According to HSEsol, BeGaAsTe [P3m1] has a formation energy of -0.45 eV per atom.
According to r2SCAN+rVV10, Mg2PtAu [Fm-3m] has a magnetic moment of 0.00 μB per atom.
According to a switching path (energies and Berry phases in r2SCAN), AlN [Pmn21] has an ideal switching field of 52.2 MV/cm.
At the rev-vdW-DF2 level, CdZnS$_2$ [R3m] shows a density of 4.47 g/cm³ and an energy above competing phases of 29 meV/atom.
At the r2SCAN meta-GGA level, LiLaAlSbO$_6$ [P312] (temperature: 300, grain: 20) shows a lattice thermal conductivity in its best direction at 300 K by the Boltzmann equation in r2SCAN of 4.46 W/(m K), a mean lattice thermal conductivity with one isotope of each element at 300 K by the Boltzmann equation in r2SCAN of 4.09 W/(m K), a share of the heat-carrying phonons' scattering that is by four-phonon collisions at 300 K by the Boltzmann equation in r2SCAN of 9.3 %, a free path beyond which half of the heat is carried at 300 K by the Boltzmann equation in r2SCAN of 11.9 nm, a lattice thermal conductivity along a at 300 K by the Boltzmann equation in r2SCAN of 3.88 W/(m K) and a lattice thermal conductivity along b at 300 K by the Boltzmann equation in r2SCAN of 3.88 W/(m K).
At the r2SCAN with the gap of HSE06, with independent particles level, LiMg$_3$Be$_7$BN$_8$ [P3m1] shows a highest principal long-wave refractive index of 2.08 and an energy of the single oscillator that stands for its dispersion of 10.6 eV.
At the r2SCAN with independent particles and G0W0's gap, where absorption reaches 1 per μm level, CaHg(O$_2$)$_2$ [P2$_1$/c] (remark: by direct transitions alone, 0.15 eV above the indirect gap) shows a photon energy at which absorption reaches 1 per μm of 2.69 eV.
According to Boltzmann equation in PET-OMat, on a structure that the potential relaxed and DFT didn't, VF$_2$ [P2/m] (temperature: 300) has a mean lattice thermal conductivity at 300 K by the Boltzmann equation in a learned potential of 11.78 W/(m K), a lattice thermal conductivity in its best direction at 300 K by the Boltzmann equation in a learned potential of 21.82 W/(m K), a lattice thermal conductivity in its worst direction at 300 K by the Boltzmann equation in a learned potential of 5.85 W/(m K), a ratio of the best direction's lattice thermal conductivity to the worst's at 300 K by the Boltzmann equation in a learned potential of 3.73, a mean lattice thermal conductivity with one isotope of each element at 300 K by the Boltzmann equation in a learned potential of 11.78 W/(m K) and a mean width of the phonons, as a share of their frequency, at 300 K by the Boltzmann equation in a learned potential of 1.20 %.
According to r2SCAN meta-GGA, YWB4 [Pbam] has a Debye mean of the sound speeds of 5.48 km/s, a highest sound speed in any direction of 7.93 km/s, a lowest sound speed in any direction of 4.69 km/s, an acoustic impedance of a polycrystal of 64.4 MRayl and a least lattice thermal conductivity at 300 K by Cahill's model of 1.52 W/(m K).
According to r2SCAN+U, FeAu2RhO4 [P2/m] has a shear modulus of 48 GPa and a Young's modulus of 131 GPa.
At the r2SCAN+rVV10 level, CsMnP [P4/nmm] shows a shear modulus of 21 GPa and a Young's modulus of 50 GPa.
According to r2SCAN meta-GGA, Be$_3$Se$_2$S [Cmc2$_1$] (temperature: 300) has a lattice thermal conductivity in its best direction at 300 K by the Boltzmann equation in r2SCAN of 46.44 W/(m K), a mean lattice thermal conductivity with one isotope of each element at 300 K by the Boltzmann equation in r2SCAN of 54.61 W/(m K), a share of the heat-carrying phonons' scattering that is by four-phonon collisions at 300 K by the Boltzmann equation in r2SCAN of 3.4 %, a free path beyond which half of the heat is carried at 300 K by the Boltzmann equation in r2SCAN of 275.0 nm, a lattice thermal conductivity along a at 300 K by the Boltzmann equation in r2SCAN of 42.31 W/(m K) and a lattice thermal conductivity along b at 300 K by the Boltzmann equation in r2SCAN of 44.12 W/(m K).
According to HSE06 hybrid DFT, cubic BaF2 [Fm-3m] has a theoretical least direct gap of 8.87 eV. In experiments on it, the smallest direct gap is 11.0 eV (fluorite, single crystal, Γ15-Γ1 interband transition, above exciton peak, reflection spectra).
According to r2SCAN meta-GGA, MgBe$_{25}$Te$_{26}$ [P3] (temperature: 300) has a mean lattice thermal conductivity with one isotope of each element at 300 K by the Boltzmann equation in r2SCAN of 36.43 W/(m K), a share of the heat-carrying phonons' scattering that is by four-phonon collisions at 300 K by the Boltzmann equation in r2SCAN of 9.0 % and a free path beyond which half of the heat is carried at 300 K by the Boltzmann equation in r2SCAN of 124.9 nm.
According to r2SCAN+rVV10, PHF$_4$ [Pbcm] has a volume of 11.8 Å³ per atom.
At the DD-r2SCANH with spin-orbit coupling level, SrIn$_2$P$_2$ [P6$_3$/mmc] shows a theoretical band gap of 1.22 eV.
According to crystal optics for second-harmonic generation (r2SCAN+rVV10's bands, shifted to HSE06's gap), NaMoIO$_6$ [P2$_1$2$_1$2] (wavelength: 1064) has a walk-off of the best phase-matched direction at 1064 nm of 12.0 degrees, a birefringence at 1064 nm of 0.368 and a shortest phase-matched harmonic of 282 nm.
According to vdW-DF-cx, IrTe$_2$ [Pnma] has a volume of 23.9 Å³ per atom. As measured, IrTe2 (C2) has a volume of 23.77 Å³/atom (100 K, diffraction).
According to r2SCAN meta-GGA, NaCa$_3$Gd$_4$Ti$_3$Ta$_4$NbO$_{28}$ [P2/m] has a magnetic moment of 0.00 μB per atom.
At the Boltzmann equation in PET-MAD, on a structure that the potential relaxed and DFT didn't level, MgZnO2 [P3m1] (temperature: 300, grain: 20) shows a mean lattice thermal conductivity in grains of 20 nm at 300 K by the Boltzmann equation in a learned potential of 12.51 W/(m K).
According to r2SCAN meta-GGA, the (1 0 0) facet of Be$_2$GeO$_4$ [I$\bar{4}$] has an ionization energy of 7.79 eV.
According to PBE0, SrTiSiO5 [C2/c] has a theoretical band gap of 5.33 eV.
According to r2SCAN+U, Fe2TiO5 [C2/c] has a magnetic moment of 0.00 μB per atom.
According to Boltzmann equation in r2SCAN+U, Ga4V2O9 [P-3c1] has a share of the lattice thermal conductivity that is tunnelling between modes at 300 K by the Boltzmann equation in r2SCAN+U of 16.85 % and a mean width of the phonons, as a share of their frequency, at 300 K by the Boltzmann equation in r2SCAN+U of 2.94 %.